DFT results

According to MACE-MPA-0 (machine-learned potential), Ge2Si5C5 (Cm) (at 4.5 gigapascals) (remark: doubtful: it relaxed to a cell whose proportions differ from the given one's by over 8%) has a volume of 12.3 Å³/atom.

According to WC, CuTiSn (P63mc) (remark: doubtful) has a density of states within about 0.2 eV of the Fermi energy of 0.554 states/eV per atom.

At the MEAM (force field) level, Mn3Fe9Co4 (Pmmm) (+1.5% uniaxial strain along [001]) shows a volume of 11.8 Å³/atom.

According to GGA-PBE, MgCd3S4 (Amm2) has a volume of 25.1 Å³/atom.

At the WC level, a free-standing 2D crystal of TiTe2 shows a density of states within about 0.2 eV of the Fermi energy of 0.482 states/eV per atom.

According to LDA, a sheet of TaWSe4 has an E_vac − E_F of 5.57 eV.

At the GGA-PBE level, ordered Ta0.5Nb0.5P (P-6m2) shows a volume of 16.0 Å³/atom.

At the WC level, HfTiSi4 (Amm2) (-1.5% biaxial strain in the (001) plane) shows a density of states within about 0.2 eV of the Fermi energy of 0.231 states/eV per atom.

At the PBE+D3(BJ) level, HfSnS4 (P-3m1) (at 1 gigapascals) shows a static dielectric constant ε_0 of 22.3.

At the PET-OMAD-S (machine-learned potential) level, GeSi9C2 (Cm) (-1.5% biaxial strain in the (010) plane) shows a volume of 16.1 Å³/atom.

According to GGA-PBE, Ba2MgIrO6 (Fm-3m) (at 10 gigapascals) (remark: not the ground state) has a volume of 12.7 Å³/atom.

At the GGA-PBE level, Mg3Cd2Zn3O8 (P3m1) (+3% uniaxial strain along [1-100]) shows an a-axis lattice constant of 3.422 Å, a unit-cell parameter c of 21.66 Å, a density of 4.798 g/cm³, a mean nearest-neighbour distance of 2.016 Å, a smallest first-neighbour distance of oxygen of 1.985 Å and a longest O bond length in the first coordination shell of 2.242 Å.

According to HSE, ordered In0.5Ga0.25Al0.25N (I-4) has a computed electronic band gap of 2.08 eV.

According to PBE+D3(BJ), TaNb2VO10 (Pm) has a volume of 12.3 Å³/atom.

At the GGA-PBE level, β-FeB (Pnma) (-1% biaxial strain in the (001) plane) shows a longest B bond length in the first coordination shell of 1.784 Å and a (001) out-of-plane strain of 0.808 %.

At the GGA-PBEsol level, ZnGa2Se4 (Fmm2) shows a total energy with respect to the I-4-ordered phase of 5.744 meV per atom.

According to GGA-PBE, ordered Hf0.5Ti0.5Se2 (P-4m2) has a formation energy from the elements of -0.88 eV/atom.

According to r²SCAN, VPBr (P-6m2) (remark: doubtful: it includes the strain energy of another functional's geometry) has a formation energy from the elements of -0.29 eV/atom.

According to r2SCAN+D3(BJ), ordered SnS1.5Se0.5 (P3m1) (remark: doubtful) has a density of states within about 0.2 eV of the Fermi energy of 0.083 states/eV per atom.

According to GGA-PBEsol, ScCu2InO4 (C2/m) has a smallest first-neighbour distance of oxygen of 1.817 Å and a longest O bond length in the first coordination shell of 1.824 Å.

According to rev-vdW-DF2, ordered GeS0.125Se0.875 (Cm) (ε_[010] = -1.5%, uniaxial) has a m_e* of 0.24 m_0.

According to GW (G₀W₀@PBEsol), Li2ZrWO6 (R3) has a computed electronic band gap of 4.65 eV.

According to GGA-PBEsol, TiSi (Cmmm) (biaxially strained by +1.2% in the (100) plane) has a volume of 14.3 Å³/atom.

At the MACE-MPA-0 (machine-learned potential) level, Zn4AlVO8 (P2/m) (ε_[001] = +1.6%, uniaxial) shows an elastic strain energy of 1.497 meV per atom and a tension-positive uniaxial stress of 2.842 GPa.

At the r2SCAN+rVV10 level, Mg4HfTiO8 (C2/m) shows a computed electronic band gap of 3.40 eV.

At the GGA-PBEsol level, PdSi (F-43m) (at 12 gigapascals) shows a density of states within about 0.2 eV of the Fermi energy of 0.401 states/eV per atom and a mean Fermi speed of 10.39 10⁵ m/s.

According to GGA-PBEsol, PbCl2-type BaCl2 (biaxially strained by +0.75% in the (100) plane) has a volume of 28.7 Å³/atom. In experiments on unstrained BaCl2 (Pnma), the volume is 29.24 Å³/atom (diffraction).

At the GGA-PBE level, CoRuSi2Ge2 (R-3m) shows a Fermi-level density of states of 0.298 states/eV per atom.

According to r²SCAN, LaSi (Cmcm) (lattice fixed to that of YbSi) (remark: without LO-TO splitting) has an ω_max(Γ) of 402 cm⁻¹.

At the GGA-PBE level, Ba2CaIrO6 (Fm-3m) shows a formation energy from the elements of -2.18 eV/atom.

At the GGA-PBEsol level, ScLaBiRuO6 (R3) shows a magnetization M of 0.10 μB/atom.

At the LDA level, CsCl-type MnZn (biaxially strained by -3.6% in the (001) plane) shows a magnetization M of 0.00 μB/atom.